Simulation summary

Compound  Space group  Case  Method  Remark  Result  measured
BaCd2P2  P-3m1  -2.4% biaxial strain in the (0001) plane, other dimensions held  PBE  -  computed band-gap energy 0.87 eV  unstrained BaCd2P2 (P-3m1): band gap = 1.51 eV (extrapolated with Varshni's formula, for 0 K, by photoluminescence)
Mo2WS4Se2  Cm  -0.75% axial strain in the [010] direction  GFN1-xTB (tight binding)  -  hole conductivity effective mass (directional harmonic mean) 1.289 m0  -
FeBiO2S  P4mm  -  MACE-MPA-0 (machine-learned potential)  not the ground state  average volume per atom 16.8 Å³/atom  -
HgZn2Te3  I-4m2  -  Stillinger-Weber (force field)  -  B0 48 GPa  -
Ga4Ag3  Amm2  -  r²SCAN  -  enthalpy of formation 0.10 eV per atom  -
Y2S2Se  P-3m1  -  PBE+D3(BJ)  without LO-TO splitting  top zone-centre optical mode 303 cm-1  -
α-Ga2O3  -  -  revPBE  -  average volume per atom 10.4 Å³/atom  Ga2O3 (C2/m): volume = 10.44 Å³/atom (273 K, diffraction)
TaMoN2  Pnnm  -  PET-MAD-S 1.6 (machine-learned potential)  -  Voigt–Reuss–Hill shear modulus 175.4 GPa; modulus of elasticity (Hill average) 434.9 GPa; ν_VRH 0.239; speed of sound (longitudinal, polycrystalline) 6.491 km s⁻¹; shear sound speed (polycrystalline) 3.800 km s⁻¹; Debye temperature from elastic wave velocities 574.4 K  -
Ni2Ir3Cu  P3m1  -  r²SCAN  -  total magnetic moment per atom 0.32 μB per atom  -
MoWS2Se2  P3m1  (0001) plane strained biaxially by +0.5%  PET-OMat-S+D3(BJ) (machine-learned potential)  -  E_strained − E_unstrained 0.701 meV per atom; average in-plane normal stress (+ tensile, − compressive) 1.192 GPa  -
pseudobrookite TiFe2O5  -  (100) plane strained biaxially by +1.5%  PBEsol  -  largest Ti–ligand distance in the first coordination shell 2.098 angstrom; (100) out-of-plane strain -1.521 %  -
NbS2  -  nanosheet  HSE06  doubtful: this k-mesh is coarse for a metal  work function Φ 5.39 eV  -
Li2O  Pn-3m  -  PBEsol+SOC  doubtful: the cell is unstable against strain in DFT  elastic stiffness c11 46.77 GPa; elastic stiffness c12 55.72 GPa; elastic stiffness c44 32.35 GPa  -
Al5YN6  P3m1  (11-20) plane strained biaxially by +1.5%  LDA  -  hole conductivity effective mass (directional harmonic mean) 0.962 m0  -
TaZrLi  P63/mmc  -  PBE  -  ρ_calc 8.507 g/cm3; average nearest-neighbor distance 2.758 angstrom; lattice parameter along the a axis 4.758 angstrom; lattice constant c 5.557 angstrom; Zr-site bond length averaged over the 11 nearest neighbours 2.934 angstrom  -
L12 Au3Ag  Pm-3m  (001) plane strained biaxially by +1.5%, remaining dimensions unchanged  PBEsol  -  average nearest-neighbor distance 2.900 angstrom; minimum first-shell coordination distance d_min of Au 2.900 angstrom; largest Au–ligand distance in the first coordination shell 2.921 angstrom  -